Computed values

Crystal & Symmetry & System & Theory & Volume [Å³/atom] & experiment \\
\hline
C3 Si5 & P-43m & at 2 GPa & DFT (r2SCAN) & 12.4 & - \\
epsilon-FeSi & P213 & -4.5% uniaxial strain along [111] & DFT-PBEsol & 10.4 & - \\
Cu1 N2 Ti1 Tl1 & P-4m2 & - & DFT-PBEsol & 16.1 & - \\
ZnSn3O4 & P4mm & at 3 GPa & rVV10 & 16.6 & - \\
Cl6 Rb2 W1 & Fm-3m & at 1 GPa & DFT-PBE & 27.4 & Cl6 Rb2 W1 (Fm-3m) at ambient pressure: volume 27.42 Å³/atom (293 K, diffraction) \\
SiGe & C2/m & - & PET-OMat-S (machine-learned potential) & 22.0 & - \\
Hf1 O6 Sr2 Zr1 & Amm2 & - & AM05 & 14.0 & - \\
ordered CdSe0.25Te0.75 & Pmm2 & -1.5% biaxial strain in the (100) plane & DFT-PBEsol & 32.1 & - \\